- trigonal Se in P3221, -1.2% biaxial strain in the (0001) plane: PBE+D3(BJ) calculated smallest direct gap 0.384 eV; vs expt.: unstrained Se (P3221): smallest direct gap 1.95 eV (at an unstated temperature)
- K₂VNbO₆ in P4/mmm, no. 123: PBEsol (remark: doubtful: the gap is so narrow that the bands may be crossed or inverted) calculated smallest direct gap 0.691 eV
- WMoSe₄, two-dimensional (2D) nanosheet, +2.25% uniaxial strain along the shortest lattice vector: HSE06 calculated smallest direct gap 2.026 eV
- GaAl3As4 in Cm, +3% shear strain between [001] and [010]: HSE06@PBE calculated smallest direct gap 1.664 eV; vs expt.: unstrained Ga0.25Al0.75As (alloy, F-43m): smallest direct gap 2.42 eV (300 K, Schottky barrier photoresponse)